Computed values

trigonal copper selenide Cu2Se (P-3m1) was studied in LDA (VWN) (remark: doubtful), where its mean Fermi velocity equals 5.038 10⁵ m/s.
tetragonal O4 Se1 Zn1 (I41/a) (+0.75% uniaxial strain along [100]) was studied in HSE06+D3(BJ), where its onset of strong absorption (10 per μm) equals 5.464 eV, its reflectance at 589 nm equals 9.432 %, its refractive index at 589 nm equals 1.887, its extinction coefficient at 589 nm equals 0.000, its refractive index at 193 nm equals 2.207 and its extinction coefficient at 193 nm equals 0.374.
Within DFT-HSE06, hexagonal potassium platinum hydride KPtH3 (P63/mmc) (remark: without LO-TO splitting) is found to have a highest zone-center phonon frequency of 1570 cm-1.
cubic intermetallic HfCoCu4 (F-43m) was studied in MS1, where its net magnetic moment equals 0.2 μB/atom.
Within SCC-DFTB+LJ (tight binding), C34H22S4 (C2/m) (at 0.5 GPa) (remark: doubtful) is found to have a mean electron effective mass of 5.89 m_e.
Within DFT-r2SCAN, tetragonal zinc gallium aluminum oxide ZnGaAlO4 (I-4) is found to have a calculated band gap of 3.3 eV.
orthorhombic yttrium scandium indium oxide Y5ScIn2O2 (Amm2) was studied in MACE-MPA-0 (machine-learned potential), where its lowest optical phonon at the zone centre (negative if imaginary) equals 53.67 cm⁻¹.
Within PBEsol+D3(BJ), monoclinic C10H8N2 (P21/c) (at 1.5 GPa) is found to have a calculated smallest direct gap of 3.037 eV.
Within SevenNet-l3i5 (machine-learned potential), trigonal magnesium niobium oxide MgNb2O6 (P-31m) (remark: without LO-TO splitting) is found to have a highest zone-center phonon frequency of 681 cm-1. Experiment gives MgNb2O6 (Pbcn) a highest zone-centre phonon of 906.8 cm⁻¹ (powder, doped, Raman).
tetragonal As1 Ca2 Cs2 P1 (P4mm) was studied in MACE-MPA-0 (machine-learned potential), where its shear modulus (Hill average) equals 11.42 GPa, its Young's modulus (Hill average) equals 29.54 GPa, its elastic constant C11 equals 49.43 GPa, its elastic constant C12 equals 11.24 GPa, its elastic constant C13 equals 17.80 GPa and its elastic constant C33 equals 27.17 GPa.
Within DFT-r2SCAN, orthorhombic intermetallic Pt2PbSn (Fdd2) is found to have a volume of 21 Å³/atom.
Within DFT-HSE06, rhombohedral Al2 As1 P1 (R3m) (-0.8% biaxial strain in the (10-10) plane) is found to have a calculated smallest direct gap of 2.953 eV, an energy relative to the unstrained cell of 1.522 meV/atom and a mean in-plane stress, positive in tension of -1.384 GPa.
Li2SnTe3 (Imm2) was studied in DFT-r2SCAN, where its mean electron effective mass equals 0.29 m_e.
hexagonal Co3N was studied in SCAN, where its net magnetic moment equals 0.9 μB/atom.
Within DFT-r2SCAN, Ga4P3F3 (Cm) is found to have a volume of 17 Å³/atom.
monoclinic magnesium cobalt silicide Mg2Co2Si3 (C2/m) was studied in DFT-PBEsol, where its calculated band gap equals 0.0 eV.
Within DFT-PBEsol, tetragonal nickel indium tin antimonide Ni4InSn2Sb (I4/mmm) (remark: without LO-TO splitting) is found to have a highest zone-center phonon frequency of 206 cm-1.
Within DFT (LDA), orthorhombic silver gold aluminum sulfide AgAuAl2S4 (P2221) (on the lattice of AgAuGa2S4) is found to have a mean electron effective mass of 0.18 m_e.
Within DFT-PBEsol, monoclinic intermetallic Rh2Cu (P2/m) is found to have a density of 11.51 g/cm³, a mean distance to the nearest neighbour of 2.587 Å, a lattice constant a of 4.566 Å, a lattice constant b of 2.648 Å, a lattice constant c of 6.427 Å and a β of the conventional cell of 90.08 °.
Within DFT-r2SCAN, RhAuCu4 (Pmmm) (-1.5% biaxial strain in the (001) plane) is found to have a longest distance from Au to its first shell of neighbours of 2.850 Å and a strain normal to the (001) plane of 2.226 %.
monoclinic O4 S1 Te1 (C2/c) was studied in HSE06+BSE, where its binding energy of the lowest direct exciton equals 2.574 eV and its energy of the lowest bright exciton equals 1.468 eV.
Within GW (G0W0@PBEsol), InGaSSe (Pmn21) (+2% biaxial strain in the (001) plane) is found to have a calculated band gap of 2.2 eV.
Zr2Pd2InAs (I-42d) was studied in DFT (LDA), where its volume equals 20 Å³/atom.
Within vdW-DF3-opt1, monoclinic Cl1 Se2 (C2/m) is found to have a volume of 25 Å³/atom.
C22H12S4 (P-1) (at 3 GPa) was studied in rVV10 (remark: doubtful: the cell isn't fully relaxed), where its calculated smallest direct gap equals 1.396 eV.
Within optPBE-vdW, tetragonal strontium scandium ruthenium oxide Sr2ScRuO6 (P4/mmm) (P4/mmm order with 33% unlike pairs) is found to have a density of states within about 0.4 eV of the Fermi level of 0.585 states/eV per atom.
orthorhombic lanthanum nickel germanide LaNi2Ge (Cmcm) was studied in HSEsol, where its calculated band gap equals 0.0 eV.
Within MACE-MPA-0 (machine-learned potential), tetragonal lanthanum manganese oxide La2MnO4 (I4/mmm) is found to have a bulk modulus of 111 GPa.
Within MACE-MPA-0 (machine-learned potential), monoclinic aluminum telluride Al5Te6 (C2/m) is found to have a lowest optical phonon at the zone centre (negative if imaginary) of 47.53 cm⁻¹.
Within DFT-PBEsol, triclinic nickel tantalum hydride NiTa2H12 (P-1) is found to have a density of states within about 0.4 eV of the Fermi level of 0.169 states/eV per atom.
monoclinic Cu1 Hg2 Mg2 S8 Zn3 (Pm) (on the lattice of Mg2Hg2Zn3CdS8) was studied in DFT-r2SCAN, where its reflectance at 589 nm equals 16.11 %, its refractive index at 589 nm equals 2.308, its extinction coefficient at 589 nm equals 0.249, its refractive index at 193 nm equals 2.560 and its extinction coefficient at 193 nm equals 1.322.
SnGeSe4 (P-42c) was studied in DFT-PBEsol, where its onset of strong absorption (10 per μm) equals 1.912 eV, its reflectance at 589 nm equals 33.58 %, its refractive index at 589 nm equals 3.624, its extinction coefficient at 589 nm equals 0.667, its refractive index at 193 nm equals 1.623 and its extinction coefficient at 193 nm equals 1.913.